Crystal  Space group  System  Theory  Remark  Result  experiment
Ge3N4O2Si  P1, triclinic  uniaxially strained by -0.8% along [010]  GGA-PBE  doubtful  reciprocal of the direction-averaged inverse hole effective mass 2.761 m_e  -
ScAsSe2Te  -  sheet  r²SCAN  doubtful  E_vac − E_VBM 5.66 eV  -
Cs2Mg3N2Se  P6/mmm, hexagonal  -  MACE-MPA-0 (machine-learned potential)  -  C44 1.86 GPa  -
AlAsBN  Pmm2, orthorhombic  -  GGA-PBEsol  -  ΔHf -0.29 eV/atom  -
ordered Hf0.25Ti0.75O2  Cmmm, orthorhombic  (100) biaxial strain, ε∥ = +3%, ε⊥ = 0  r²SCAN  -  calculated band gap 2.21 eV  -
HfMnO6Sr2  P4/mmm, tetragonal  -  SevenNet-l3i5 (machine-learned potential)  not the ground state  volume 13.1 A^3/atom  -
InGaAl3N5  R3m  -1% biaxial strain in the (0001) plane  GGA-PBE  -  reciprocal of the direction-averaged inverse hole effective mass 0.679 m_e; strain energy per atom 3.071 meV atom⁻¹; mean in-plane stress σ∥ (positive = tensile) -4.055 GPa  -
ordered ZnS0.5Se0.5  P3m1, trigonal  (0001) biaxial strain, ε∥ = +2.25%, ε⊥ = 0  r²SCAN  -  ⟨dNN⟩ 2.395 Å; d_min(Zn–first shell) 2.355 Å; longest Zn bond length in the first coordination shell 2.479 Å  -
EuGe2Rh3  Imma, orthorhombic  -  PBE+U  -  net magnetic moment μ 1.16 Bohr magnetons per atom  -
RuCo3Si8  R-3m  -1.2% uniaxial strain along [1-100]  GGA-PBE  -  a 3.760 Å; lattice parameter c 38.88 Å; theoretical density 5.210 g/cc; ⟨dNN⟩ 2.309 Å; d_min(Co–first shell) 2.262 Å; longest Co bond length in the first coordination shell 2.335 Å  -
Al2As3Ga  Imm2, orthorhombic  (001) in-plane biaxial strain of +2%  HSE06@PBE  -  calculated minimum direct band gap 1.841 eV  -
GaLiSSe  P3m1, trigonal  -  LDA  -  DOS near EF (about ±0.2 eV) 0.200 states/eV per atom  -
As2Ni2Sr  I4/mmm, tetragonal  -  GGA-PBE  -  theoretical density 6.408 g/cc; ⟨dNN⟩ 2.561 Å; a 4.155 Å; lattice parameter c 10.65 Å; avg. NN distance at the Sr site (16 neighbors) 3.341 Å  a = 4.154, c = 10.29 Å (ThCr2Si2-type tetragonal, 300 K)
Si6C5Ge  P3m1  at 4.5 GPa  PET-OMat-S (machine-learned potential)  -  volume 11.9 A^3/atom  -
α-AlLiO2  -  -  GGA-PBEsol  -  ΔHf -2.83 eV/atom  AlLiO2 (phase not stated): formation enthalpy -1189.6 kJ/mol (298 K)
1T-RhTe2  -  -  WC  -  DOS near EF (about ±0.2 eV) 0.537 states/eV per atom  -